Zr3Ir2Si in Fd-3m, no. 227 by DFT (r2SCAN) -> volume 17.9 Å^3/atom
UO2(OH)2 (uranyl hydroxide) in Aea2, no. 41 by hybrid DFT (HSE06) -> computed direct band gap 4.57 eV
LuCuSe2 in P3m1, no. 156 by DFT-PBE -> enthalpy of formation -1.16 eV/atom
cementite (Fe3C) in Pnma by DFT (r2SCAN) -> volume 9.3 Å^3/atom [measured: volume = 9.66 Å³/atom (4 K, diffraction)]
B5PS4 in P3m1, no. 156 by hybrid DFT (HSE06) -> computed electronic band gap 2.14 eV
ScNiAs in P6_3/mmc, no. 194 by DFT (r2SCAN) -> volume 15.8 Å^3/atom
MnPd2F6 in P2, no. 3 by r2SCAN+U -> net magnetization 0.00 μB/atom
ZrNbC2 in I41/amd, (001) surface by DFT (r2SCAN) -> vacuum work function 3.47 eV
LiBS2O8 in P-4, no. 81 by DFT (r2SCAN) -> enthalpy of formation -1.75 eV/atom
Na2MnGeO4 in Pc by r2SCAN+U -> net magnetization 0.00 μB/atom
Li3Fe3Te2O12 in P1, no. 1 by DFT (r2SCAN) -> net magnetization 0.00 μB/atom
GdRh2H3 in R-3m, no. 166 by DFT (r2SCAN) -> shear modulus G 30 GPa, Young's modulus 84 GPa
calcite-type lutetium borate by r2SCAN+rVV10 -> min ω_opt(Γ) 101 1/cm, highest optical phonon frequency for q → 0 including the nonanalytic term 1380 1/cm
YCr2O6 in P-31m by r2SCAN+U -> net magnetization 0.33 μB/atom
LiCoSbO4 in P31m by a learned potential, on a structure that the potential relaxed and DFT didn't -> volume after relaxation with a machine-learning interatomic potential instead of DFT 12.00 Å^3/atom, energy of formation ΔE_f from a machine-learned interatomic potential at the geometry optimized with that potential rather than DFT -1.594 eV/atom, energy relative to competing phases from a machine-learning potential, on a geometry optimized with the potential but not with DFT 175 meV atom⁻¹
KPt6TlB2 in P6/mmm, no. 191 by DFT (r2SCAN) -> compression modulus 165 GPa